When Cs₂TeCl₄Br₂ (space group I4/mmm) is calculated with PET-OMat-S+D3(BJ) (machine-learned potential), the arithmetic mean of the Voigt and Reuss shear moduli is 7.15 GPa, the Hill-averaged Young's modulus is 17.92 GPa, the C11 is 20.72 GPa, the C12 is 6.24 GPa, the C13 is 9.17 GPa and the C33 is 17.99 GPa.

We ran LAK on Rb2TlI3 (space group Immm) and found that its computed minimum direct band gap is 3.833 eV.

We ran DFT (PBEsol) on HgBe₃STe₃ (space group Amm2) and found that its electron effective mass m* is 0.12 m_0.

We ran HSE06 hybrid DFT on TaPd (space group P4/nmm) (+3% (001) biaxial strain, out-of-plane dimension fixed) and found that its D(E) averaged from about 0.2 eV below to about 0.2 eV above E_F is 0.374 states/eV per atom, its avg. Fermi velocity v_F is 5.908 10⁵ m/s, its energy difference ΔE with respect to the unstrained lattice is 43.52 meV/atom and its average in-plane normal stress (+ tensile, − compressive) is 13.15 GPa.

We ran DFT (PBEsol) on W₂SeO₅ (space group I4/mmm) (remark: doubtful: the cell and its end members may not have kept one structure) and found that its WO₃–WSe₃ mixing energy (Pm3̄m endmembers as reference) is 133.9 meV/atom.

When BeZnTe₂ (space group P3m1) is calculated with PET-OMat-S (machine-learned potential), the arithmetic mean of the Voigt and Reuss shear moduli is 28.11 GPa, the Hill-averaged Young's modulus is 70.78 GPa, the C11 is 87.32 GPa, the C12 is 33.89 GPa, the C13 is 22.18 GPa and the C33 is 110.0 GPa.

We ran r2SCAN meta-GGA on HgZn₂S₃ (space group P6₃mc) and found that its orientationally averaged effective hole mass (harmonic average) is 0.428 m_0.

When Sc₄As₃Se (space group Cmmm) is calculated with MACE-MPA-0 (machine-learned potential), the volume is 20.6 Å3/atom.

When Ti₆Ga₂C (space group P4/mmm) (ε_[001] = -1%, uniaxial) is calculated with r2SCAN meta-GGA, the D(E) averaged from about 0.2 eV below to about 0.2 eV above E_F is 0.951 states/eV per atom, the energy difference ΔE with respect to the unstrained lattice is 0.735 meV/atom and the applied uniaxial stress (σ > 0 for tension) is -1.534 GPa.

When LaNiO₄ (space group P1̄) (ε_[001] = +2%, uniaxial) is calculated with r2SCAN meta-GGA, the magnetic moment per atom is 0.17 μB per atom.

We ran PET-OMat-S (machine-learned potential) on MgYPt₂Si₂ (space group P3̄m1) (remark: without LO-TO splitting) and found that its highest Γ-point phonon frequency is 331 1/cm.

When B₃P₂Sb (space group P3m1) is calculated with HSE06 hybrid DFT, the computed band gap is 0.84 eV.

When YPd₂Al (space group P6₃/mmc) is calculated with OFR2, the D(E) averaged from about 0.2 eV below to about 0.2 eV above E_F is 0.568 states/eV per atom.

When LaTi2PdAu (space group I4mm) is calculated with HSE06 hybrid DFT, the computed band gap is 0.00 eV.

When Ti3Pt (space group Pm-3n) is calculated with EAM (force field), the volume is 17.2 Å3/atom. As measured, it has a volume of 15.91 Å³/atom (diffraction).

When ScV₅ (space group Cmmm) (fixed ScMo₅ cell) is calculated with HSE06 hybrid DFT, the lowest zone-centre optic mode frequency (negative when imaginary) is -127.0 1/cm.

When Y₂ScZrP₄ (space group P2/m) is calculated with OFR2 (remark: doubtful: it includes the strain energy of another functional's geometry), the formation energy from the elements is -1.67 eV/atom.

When RbCuO (space group I4/mmm) is calculated with r2SCAN meta-GGA, the computed band gap is 1.49 eV.

When HgCd₄SeTe₄ (space group R3m) (+1.5% (0001) biaxial strain, out-of-plane dimension fixed) is calculated with r2SCAN meta-GGA, the lowest zone-centre optic mode frequency (negative when imaginary) is 18.57 1/cm.

When RbLi5H4At2 (space group C222) is calculated with r2SCAN meta-GGA, the electron effective mass m* is 0.82 m_0.

When V₃Au₅ (space group Amm2) (fixed V₃Ir₅ cell) is calculated with r2SCAN meta-GGA (remark: doubtful), the magnetic moment per atom is 0.29 μB per atom.

When Cs₂HgPbSe₄ (space group I4̄) is calculated with DFT (PBEsol), the volume is 36.1 Å3/atom.

When PtAg₅ (space group Cmmm) is calculated with DFT-LDA, the D(E) averaged from about 0.2 eV below to about 0.2 eV above E_F is 0.279 states/eV per atom.

When Cs₂PbClBr₅ (space group I4mm) is calculated with r2SCAN meta-GGA, the formation energy from the elements is -1.47 eV/atom.

When Rh₃Ge₂ (space group P3̄m1) is calculated with DFT (PBEsol), the C33 is 247.8 GPa, the C44 is 82.07 GPa, the polarization-averaged intraband plasma energy is 5.139 eV, the intraband plasma frequency ω_p (E ∥ ab) is 5.227 eV, the Drude plasma energy ħω_p along the c axis is 4.959 eV and the orientationally averaged ρλ figure of merit is 14.53 10⁻¹⁶ Ω m².

We ran HSE06 hybrid DFT on TaWSi2As2 (space group P4mm) and found that its D(E) averaged from about 0.2 eV below to about 0.2 eV above E_F is 0.184 states/eV per atom.

When Ba₂Sc₂O₅ (space group P4/mmm) (at 9 gigapascals) is calculated with rigid-ion Morse (force field), the volume is 14.8 Å3/atom.

When SrHfNb₂O₈ (space group P3̄m1) is calculated with AM05+U, the electron effective mass m* is 0.96 m_0.

We ran PET-OMAD-S (machine-learned potential) on MgAl2Se4 (space group I-42m) and found that its volume is 24.6 Å3/atom.

When Pb₅Se₄Te (space group R3̄m) (+2% (0001) biaxial strain, out-of-plane dimension fixed) is calculated with GFN1-xTB (tight binding), the lowest zone-centre optic mode frequency (negative when imaginary) is -82.83 1/cm.

We ran r2SCAN meta-GGA on Y2Au3Si (space group R-3m) and found that its product of resistivity and electron mean free path along the c direction is 11.40 10⁻¹⁶ Ω m².

When BaSr₂Ca₂O₅ (space group C2/m) is calculated with TM, the volume is 16.7 Å3/atom.